[HSE06] GaCl3 (space group C2/m): theoretical band gap = 5.83 eV
[HISS] rock-salt AgF (space group Fm-3m), on the r2SCAN structure: theoretical band gap = 2.28 eV [measured: band gap 2.8 eV (4.8 K)]
[r²SCANh] defect chalcopyrite ZnGa2S4 (space group I-4): theoretical band gap = 3.59 eV
[revPBE+D3] Rb3Nb2AsSe11 (space group Cc): theoretical band gap = 1.14 eV
[B3LYP] Zn2P2S6 (space group C2/m), using the r2SCAN-rVV10 relaxed structure (remark: it relaxed far from the starting structure): theoretical band gap = 3.46 eV [measured: band gap 3.3 eV (optical absorption)]
[r2SCAN] SmBiW2O9 (space group Pnma) (remark: 4f levels left out): theoretical band gap = 3.46 eV
[HSE06 with spin-orbit coupling] CsTa3O6(SeO3)2 (space group P-3m1), using the r²SCAN-relaxed structure: theoretical band gap = 4.10 eV
[r²SCANh] Cs2PdSe8 (space group I41/acd): theoretical band gap = 2.07 eV